Simulation summary

| crystal | symmetry | system | method | computed band gap [eV] | experimental value |
|---|---|---|---|---|---|
| Cd2Hg3ZnS6 | Cm | - | LC-ωPBE | 6.11 | - |
| RuNiCuAl2 | I4mm | - | OFR2 | 0.00 | - |
| B2 BaTe | - | biaxial ε_∥ = -0.5%, (001) plane | DFT-LDA | 0.70 | - |
| SrGe2Se3 | P-3m1 | - | GW (G₀W₀@PBE) | 1.18 | - |
| LiTaSe3 | R3c | - | LAK | 1.16 | - |
| MnP-type NiSi | - | -3% [001] uniaxial strain, lateral dimensions fixed | AM05 | 0.00 | unstrained NiSi (Pnma): band gap 0 eV (a metal, no gap) |
| Mg3Zn3S5Se | P3m1 | - | r2SCAN meta-GGA | 2.53 | - |
| TiAl3-type TaNi3 | - | - | r2SCAN+SOC | 0.00 | - |
| VSe4 | P4/mcc | - | DFT-LDA | 0.00 | - |
| CuInAg | P21/m | - | HSEsol | 0.00 | - |
| NbPtCu4 | F-43m | (110) plane strained biaxially by +1.6%, remaining dimensions unchanged | HSE06 hybrid DFT | 0.00 | - |
| Sc3GaAl2N6 | P3m1 | - | GW (G₀W₀@PBEsol) | 4.16 | - |